Calculated properties

ScZrTaO6 (space group P4_2nm), neutral antisite Zr on the Ta sublattice (Zr_{Ta}), 36-atom cell
functional: DFT-LDA
computed largest gap near EF: 3.290 eV
computed energy of the lowest unoccupied state relative to the highest occupied state: 0.000 eV

Fe6CoPt (space group Pmmm), Ag substituting for Pt, 1 in 4
functional: DFT (PBEsol)
average DOS within approximately ±0.4 eV of the Fermi level: 0.772 states/eV per atom
electron spin polarization in an energy window around EF: -30.17 %
total magnetization of the cell: 71.29 μ_B
largest single-site spin moment (m_max): 2.745 μ_B

Fe2Ga2S5 (space group P-3m1), two-dimensional crystal, 1 layer
functional: r2SCAN+rVV10
remark: not the ground state
average distance from each atom to its closest neighbor: 2.321 Å
geometric thickness (center to center of the outermost atoms): 11.88 Å
cell parameter a: 3.621 Å

ZrTiTe3 (space group P21/m)
functional: PET-MAD-S 1.6 (machine-learned potential)
heat of formation: -0.97 eV/atom

LaFAt2 (space group R3m)
functional: HSE06+D3(BJ)
computed largest gap near EF: 3.028 eV
computed energy of the lowest unoccupied state relative to the highest occupied state: 3.028 eV

Y4ScSb5 (space group I4/m)
functional: DFT (PBEsol)
bulk modulus B: 67 GPa

Mg2AuAg (space group Fm-3m)
functional: SCAN+rVV10
average DOS within approximately ±0.4 eV of the Fermi level: 0.262 states/eV per atom

anatase titanium dioxide (space group I4_1/amd), Ru atom occupying a Ti lattice site (Ru_{Ti}), 1 in 10
functional: HSE06 hybrid DFT
remark: doubtful
computed largest gap near EF: 2.139 eV
measured: undoped TiO2 (anatase, I41/amd): band gap 3.2 eV

MgHg2S3 (space group Cmc2_1)
functional: DFT (PBEsol)
heat of formation: -0.59 eV/atom

MnAlF5 (space group Cmcm), Fe atom occupying a Mn lattice site (Fe_{Mn}), 1 in 6
functional: DFT (PBEsol)
total magnetization of the cell: 29 μ_B
largest single-site spin moment (m_max): 4.279 μ_B

Au2Cu3InSn6 (space group Cm)
functional: r2SCAN meta-GGA
cell parameter a: 12.98 Å
unit-cell parameter b: 4.318 Å
lattice constant c: 9.308 Å

Zr2PtGe2 (space group C2/m)
functional: SevenNet-0 (machine-learned potential)
bulk modulus B: 136 GPa

zinc-blende ZnSe (space group F-43m), Si substituting for Se, 1 in 16
functional: DFT (PBEsol)
remark: doubtful: the moment doesn't fit the electron count, so bands are partly filled on this k-mesh
total magnetization of the cell: 0.889 μ_B
largest single-site spin moment (m_max): 0.194 μ_B

8H-ZnS (space group P63mc)
functional: HSE06 hybrid DFT
computed largest gap near EF: 3.417 eV
computed energy of the lowest unoccupied state relative to the highest occupied state: 3.417 eV
measured: band gap 3.83 eV (8H)

CuAgCdGeTe4 (space group C2)
functional: DFT (PBEsol)
calculated density: 6.084 g/cc
average distance from each atom to its closest neighbor: 2.609 Å
average distance from Cu to its 4 nearest neighbors: 2.535 Å
average distance from Ag to its 4 nearest neighbors: 2.722 Å

MgZrZn2 (space group P4/mmm)
functional: DFT (PBEsol)
elastic modulus C13: 69.54 GPa
elastic modulus C33: 96.25 GPa
elastic modulus C44: 79.36 GPa
Poisson's ratio (Hill): 0.284
longitudinal wave velocity of the polycrystalline aggregate: 4.789 km s⁻¹
transverse sound velocity vt of the polycrystalline aggregate: 2.632 km s⁻¹

In5As2Sb3 (space group C2/m), neutral Sb-on-In antisite (site 3 of 3), 30-atom cell
functional: HSE12
average DOS within approximately ±0.4 eV of the Fermi level: 0.391 states/eV per atom

(110) Na5Cl4Br surface (space group C2/m), 15.1 Å film
functional: SevenNet-l3i5 (machine-learned potential)
surface energy γ: 0.34 J m-2

Y2Sc2GaN5 (space group R-3m), In atom occupying a Sc lattice site (In_{Sc}), 1 in 6
functional: HSE06 hybrid DFT
computed largest gap near EF: 1.536 eV
computed energy of the lowest unoccupied state relative to the highest occupied state: 1.536 eV

ilmenite-type zinc metastannate
functional: BEEF-vdW
computed smallest direct gap: 1.858 eV
measured: band gap 3.7 eV (powder, optical absorption)

Zr2ZnSi (space group Amm2), (010) surface, 5.7 Å film
functional: r2SCAN meta-GGA
E_vac − EF: 3.89 eV

kesterite Cu2ZnGeS4 (space group I-4), Pd substituting for Cu (site 1 of 2), 1 in 8
functional: DFT (PBEsol)
remark: doubtful
total magnetization of the cell: 0.122 μ_B
largest single-site spin moment (m_max): 0.048 μ_B

Ag2Te3Mo3O16 (space group C2), neutral O vacancy (V_{O}) (site 6 of 8), 24-atom cell
functional: DFT (PBEsol)
total magnetization of the cell: 2 μ_B

PtTe, film with its surfaces parallel to the (101) planes, about 14 Å thick
functional: SOGGA
E_vac − EF: 4.69 eV

MnS2 (space group P-3m1), sheet, 3 layers
functional: rVV10
net magnetic moment μ: 0.98 μ_B/atom

W3Pd (space group Pm-3n)
functional: PET-OMat-S (machine-learned potential)
bulk modulus B: 259 GPa

Y2Mn3FeGe4 (space group C222)
functional: SevenNet-0 (machine-learned potential)
G_VRH: 28.41 GPa
modulus of elasticity (Hill average): 77.64 GPa
highest zone-center phonon frequency of the computed cell: 270.9 cm⁻¹
enthalpy of mixing ΔH_mix from the I4/mmm end members YMn2Ge2 and YFe2Ge2: 4.936 meV per atom
Poisson's ratio (Hill): 0.366
longitudinal wave velocity of the polycrystalline aggregate: 4.450 km s⁻¹

(110) La5RuSe4 surface (space group I4/m), 13.4 Å film
functional: rMS-RPBEl
E_vac − EF: 2.47 eV

TiPd3 (space group I4/mmm), neutral Pd vacancy (V_{Pd}) (site 2 of 2), 32-atom cell
functional: r2SCAN+SOC
average DOS within approximately ±0.4 eV of the Fermi level: 0.584 states/eV per atom

Sc6FeZn5 (space group C2/m), Lu substituting for Sc (next to 1 Fe, 6 Sc and 7 Zn), 1 in 12
functional: WC
average DOS within approximately ±0.4 eV of the Fermi level: 0.716 states/eV per atom

PdNi, film with its surfaces parallel to the (11-20) planes, about 8 Å thick
functional: r2SCAN meta-GGA
average DOS within approximately ±0.2 eV of the Fermi level: 0.873 states/eV per atom
electron spin polarization in an energy window around EF: -57.09 %
largest single-site spin moment (m_max): 1.136 μ_B

(110) RbKAuAs surface (space group Ama2), 9.7 Å film
functional: r2SCAN meta-GGA
remark: doubtful: it includes the strain energy of another functional's geometry
surface energy γ: 0.52 J m-2